Relaxed structures from a DFT study of C on Y's site in YOF (R-3m)

They can include metastable forms and reference structures, such as a clean host or a free molecule. Learned potentials proposed many of the starting structures, and made any amorphous part.

A periodic cell (CF22O22Y21, charge -4, net moment 1 μB), relaxed in DD-RSH-CAM with forces of up to 0.36 eV/Å left:
66
Lattice="7.5924 -6.5752 0 -7.5924 -2.1917 6.2998 -1.8981 -7.6711 -6.2998" pbc="T T T"
F 0.074 -8.839 -5.641
Y -1.902 -9.735 -4.558
Y 3.753 -13.133 -4.478
Y 1.89 -9.88 -4.522
O -1.98 -7.544 -4.539
Y -0.07 -6.586 -4.433
O 0.064 -11.043 -4.022
O 3.825 -10.926 -3.997
O 1.894 -7.707 -4
O -0.802 -9.051 -2.704
O -5.761 -9.866 -2.312
O 1.958 -9.88 -2.311
O 5.652 -9.797 -2.27
O -4.075 -6.412 -2.321
O 0.241 -6.374 -2.304
O -0.017 -13.164 -2.24
C -1.912 -9.611 -2.237
Y -3.741 -10.838 -1.76
Y 3.79 -10.973 -1.712
Y 0.01 -10.879 -1.7
Y -5.693 -7.653 -1.711
Y 1.805 -7.696 -1.729
Y 5.638 -7.639 -1.704
Y -0.051 -4.378 -1.677
F -5.685 -12.059 -0.698
F -1.935 -12.051 -0.701
F -7.616 -8.79 -0.652
F 3.723 -8.772 -0.664
F -0.053 -2.131 -0.681
F 1.801 -12.005 -0.558
F 1.948 -5.384 -0.576
F -1.933 -5.229 -0.555
F -4.149 -8.846 -0.492
F 0.348 -8.909 -0.416
F -1.877 -14.054 0.638
F -3.787 -10.98 0.738
F 5.53 -7.713 0.651
F 0.017 -4.351 0.735
F 3.856 -4.367 0.703
F -0.099 -10.987 0.796
F -5.824 -7.594 0.819
F 1.94 -7.577 0.768
F -3.918 -4.371 0.754
F -1.948 -7.641 0.952
Y -1.936 -12.021 1.766
Y 3.751 -8.763 1.764
Y -3.841 -8.736 1.761
Y -0.078 -8.718 1.771
Y -5.788 -5.461 1.804
Y -1.929 -5.467 1.757
Y 1.894 -5.471 1.799
O 1.816 -9.84 2.332
O 3.76 -6.601 2.326
O -0.004 -6.539 2.335
O -1.973 -3.311 2.26
O -1.954 -9.83 2.356
O -7.676 -6.508 2.368
O -3.88 -6.534 2.351
O -3.842 -8.74 4.049
O -0.043 -8.732 4.044
O -1.919 -5.483 4.014
O -5.733 -5.432 4.062
Y -3.824 -6.541 4.587
Y -0.019 -6.524 4.608
Y -5.725 -3.244 4.59
F -1.921 -7.648 5.614

A periodic cell (CF22O22Y21, charge -5), relaxed in DD-RSH-CAM with forces of up to 0.13 eV/Å left:
66
Lattice="7.5924 -6.5752 0 -7.5924 -2.1917 6.2998 -1.8981 -7.6711 -6.2998" pbc="T T T"
F 0.067 -8.881 -5.686
F 2.018 -12.123 -5.532
Y 1.929 -9.965 -4.582
Y 3.824 -13.222 -4.48
Y -1.908 -9.886 -4.506
Y -0.009 -6.599 -4.461
O -1.965 -7.771 -4.382
O 2.021 -7.877 -4.137
O 0.037 -11.008 -4.029
O 3.839 -10.996 -3.997
O 1.306 -5.855 -2.787
O -1.933 -10.205 -2.374
O -0.018 -13.179 -2.263
O 1.899 -9.978 -2.35
O 5.625 -9.82 -2.31
O -4.08 -6.494 -2.337
C -0.005 -6.613 -2.24
Y -3.814 -10.985 -1.756
Y 1.855 -7.739 -1.78
Y -0.023 -10.955 -1.739
Y 3.785 -11.026 -1.746
Y -5.699 -7.71 -1.721
Y 5.667 -7.705 -1.73
Y -0.031 -4.45 -1.727
F -7.655 -8.806 -0.752
F -5.682 -12.164 -0.694
F -1.914 -12.164 -0.692
F 1.809 -12.045 -0.588
F 0.226 -8.996 -0.551
F -4.038 -8.93 -0.586
F 3.713 -8.902 -0.64
F -0.063 -2.165 -0.641
F -2.019 -5.168 -0.509
F 1.987 -5.215 -0.442
F -3.748 -11.105 0.605
F 5.492 -7.721 0.624
F -1.928 -14.231 0.663
F -0.12 -10.986 0.702
F -5.77 -7.655 0.685
F 1.905 -7.6 0.686
F -3.949 -4.431 0.82
F -0.034 -4.396 0.808
F -1.956 -7.653 0.912
Y -1.949 -12.061 1.74
Y -0.097 -8.763 1.683
Y 3.71 -8.814 1.732
Y -1.953 -5.51 1.726
Y -3.871 -8.779 1.762
Y -5.808 -5.525 1.798
Y 1.892 -5.507 1.787
O -7.715 -6.447 2.229
O -1.957 -9.871 2.283
O 1.779 -9.835 2.278
O 3.736 -6.672 2.323
O -3.881 -6.598 2.327
O -0.003 -6.589 2.328
O -2.008 -3.301 2.266
O -0.067 -8.786 3.996
O -1.942 -5.525 3.985
O -5.708 -5.37 4.011
O -3.868 -2.267 3.993
O -3.732 -8.809 4.057
Y -3.915 -6.636 4.537
Y -0.046 -6.593 4.577
Y -5.763 -3.278 4.566
F -1.889 -7.677 5.599

A periodic cell (CF22O22Y21, charge -3), relaxed in DD-RSH-CAM with forces of up to 0.13 eV/Å left:
66
Lattice="7.5924 -6.5752 0 -7.5924 -2.1917 6.2998 -1.8981 -7.6711 -6.2998" pbc="T T T"
F 0.061 -8.872 -5.633
Y -1.911 -9.737 -4.621
Y 3.76 -13.131 -4.478
Y 1.891 -9.876 -4.519
O -1.964 -7.564 -4.513
Y -0.052 -6.56 -4.459
O 0.001 -11.014 -3.964
O 3.823 -10.929 -3.991
O 1.895 -7.706 -4.014
O -0.883 -9.025 -2.626
O 1.943 -9.889 -2.314
O 5.663 -9.799 -2.276
O -4.053 -6.427 -2.317
O 0.228 -6.395 -2.32
O 0.015 -13.16 -2.227
C -1.941 -9.519 -2.178
Y 3.808 -10.977 -1.713
Y -3.844 -10.896 -1.725
Y 0.078 -10.924 -1.675
Y -5.674 -7.667 -1.713
Y 1.822 -7.677 -1.731
Y 5.636 -7.637 -1.714
Y -0.051 -4.395 -1.684
F -1.933 -12 -0.795
F -5.677 -12.048 -0.702
F -7.622 -8.803 -0.65
F 3.719 -8.77 -0.672
F -0.05 -2.122 -0.669
F 1.833 -11.975 -0.556
F 1.956 -5.424 -0.583
F -1.931 -5.233 -0.554
F -4.124 -8.876 -0.514
F 0.342 -8.917 -0.435
F -1.884 -14.028 0.617
F -3.782 -11.006 0.718
F 5.558 -7.753 0.659
F 0.034 -4.339 0.714
F 3.816 -4.346 0.74
F -0.109 -11.004 0.756
F -5.808 -7.596 0.784
F 1.93 -7.592 0.79
F -3.881 -4.348 0.789
F -1.94 -7.631 0.938
Y -3.832 -8.733 1.749
Y -1.931 -12.015 1.776
Y 3.749 -8.76 1.756
Y -0.075 -8.707 1.762
Y -5.78 -5.457 1.807
Y -1.93 -5.465 1.754
Y 1.898 -5.464 1.8
O -1.95 -9.831 2.345
O 1.807 -9.841 2.333
O 3.772 -6.604 2.322
O -3.883 -6.536 2.35
O -0.001 -6.513 2.346
O -1.91 -3.286 2.315
O -7.666 -6.517 2.353
O -3.841 -8.745 4.033
O -0.055 -8.721 4.036
O -1.941 -5.48 4.021
O -3.868 -2.216 3.982
O -5.74 -5.44 4.07
Y -3.838 -6.557 4.585
Y -0.019 -6.523 4.609
Y -5.75 -3.248 4.584
F -1.945 -7.65 5.64

A periodic cell (CF22O22Y21, charge -4, atomic moments summing to 0.6 μB), relaxed in r2SCAN with forces of up to 0.17 eV/Å left:
66
Lattice="7.5924 -6.5752 0 -7.5924 -2.1917 6.2998 -1.8981 -7.6711 -6.2998" pbc="T T T"
F 0.078 -8.8 -5.644
Y 3.761 -13.137 -4.495
Y -1.922 -9.814 -4.488
Y 1.916 -9.814 -4.526
O -2.051 -7.685 -4.539
Y -0.118 -6.631 -4.541
O 0.04 -10.925 -4.011
O 3.812 -10.925 -4.012
O -0.168 -7.962 -2.677
O -1.964 -10.112 -2.347
O -5.778 -9.873 -2.283
O 1.943 -9.909 -2.319
O 5.657 -9.817 -2.276
O -4.022 -6.472 -2.318
O -0.02 -13.105 -2.246
C -0.245 -6.711 -2.195
Y 3.79 -11.005 -1.718
Y -3.819 -10.914 -1.718
Y -0.037 -10.846 -1.73
Y 1.845 -7.719 -1.692
Y 5.652 -7.667 -1.687
Y -5.687 -7.646 -1.693
Y -0.087 -4.51 -1.703
F -5.699 -12.066 -0.678
F -7.646 -8.754 -0.68
F 3.685 -8.8 -0.659
F -1.928 -12.058 -0.643
F 1.822 -12.002 -0.6
F -3.989 -8.844 -0.595
F 1.952 -5.416 -0.608
F -0.041 -2.178 -0.648
F -1.986 -5.18 -0.491
F 0.296 -8.993 -0.418
F 5.485 -7.757 0.628
F -1.903 -14.132 0.677
F -3.773 -10.987 0.694
F -5.761 -7.613 0.717
F 3.808 -4.362 0.721
F -0.086 -11.031 0.774
F 1.894 -7.586 0.77
F -3.938 -4.359 0.773
F 0.026 -4.363 0.774
F -1.906 -7.627 0.863
Y -3.8 -8.725 1.722
Y -1.909 -12.051 1.778
Y 3.717 -8.77 1.762
Y -0.074 -8.714 1.761
Y -5.776 -5.477 1.784
Y -1.932 -5.471 1.751
Y 1.891 -5.437 1.792
O -5.603 -9.827 2.257
O -1.93 -9.847 2.328
O 1.794 -9.845 2.337
O -7.618 -6.554 2.326
O 3.741 -6.596 2.319
O -3.85 -6.544 2.334
O -2.002 -3.284 2.284
O -0.005 -6.532 2.363
O -1.925 -5.475 4.04
O -3.792 -8.741 4.05
O -0.057 -8.739 4.06
O -5.729 -5.466 4.056
Y -3.832 -6.567 4.593
Y -0.018 -6.526 4.616
Y -5.759 -3.289 4.601
F -1.921 -7.64 5.653
